First-principles data

strontium nitrate in Pa-3, cubic by revPBE+D3 (remark: of the electrons alone, at long wavelengths) => refractive index (RI) 1.58, Δn 0.000; vs experiment: refractive index 1.588 (single crystal, at 589 nm, 298 K)
K3Mo10O30 in C2/m by vdW-DF3-opt2 => formation energy -2.17 eV per atom
BiCdO₂Cl in P2₁/m, monoclinic by LAK => volume 19.9 Å³ per atom; vs experiment: volume 18.65 Å³/atom (293 K, diffraction)
CsSCN in Pnma by HSE06+D3 => TD 143 K; vs experiment: Debye temperature 132 K (from elastic constants, from room-temperature ultrasonic elastic constants)
rock-salt TmTe in Fm-3m, 4f electrons in the valence by r2SCANh => volume 31.7 Å³ per atom; vs experiment: volume 27.67 Å³/atom (diffraction)
rock-salt calcium oxide in Fm-3m, cubic by r2SCAN+D4 => computed smallest valence-to-conduction band separation at the same k-point 4.57 eV; vs experiment: smallest direct gap 7.08 eV (assigned to Γ though others put the least direct gap at X, at an unstated temperature)
Na₂In₂GeS₆ in Cc, monoclinic, lattice parameters and atomic positions from r2SCAN+rVV10 by G0W0 from r2SCAN, plus r2SCAN's shift by spin-orbit coupling => computed E_gap 4.08 eV; vs experiment: band gap 3.17 eV (powder, 298 K, UV-vis diffuse reflectance)
gadolinium vanadate in I4₁/amd, tetragonal by rVV10 (remark: in its own antiferromagnetic order) => magnetic moment per atom 0.00 μB per atom